- rhombohedral InSbO2 in #166: HSE calculated electronic band gap 0.00 eV
- hexagonal Sc2PBi in #194, under an applied pressure of 2 GPa: DFT-LDA calculated electronic band gap 0.00 eV
- orthorhombic NaLi5H4At2 in #21: HSE calculated electronic band gap 3.86 eV
- tetragonal magnesium dicarbide in #136: HSE calculated electronic band gap 3.72 eV
- trigonal Ga3Al3N2Sb4 in #156: HSE calculated electronic band gap 0.00 eV
- cubic caesium silver bismuth bromide, under an applied pressure of 6 GPa: HSE03 calculated electronic band gap 1.65 eV; vs experimental value: Cs2AgBiBr6 (cubic double perovskite, Fm-3m) at ambient pressure: band gap 2.05 eV (powder, UV-Vis absorption)
- monoclinic yttrium digermanate in #12, +1% biaxial strain parallel to (001): MVS calculated electronic band gap 5.14 eV
- CaTiIr2 in P4/mmm: HSE12 calculated electronic band gap 0.00 eV
- rhombohedral CdPbO3 in #148: HSE calculated electronic band gap 1.26 eV
- orthorhombic InAl2NAs2 in #44, -1.5% biaxial strain parallel to (100): r²SCAN calculated electronic band gap 0.65 eV
- rhombohedral Mg4SiGe in #166: HSE calculated electronic band gap 0.55 eV
- trigonal W2RhCuAl8 in #149: HSE calculated electronic band gap 0.00 eV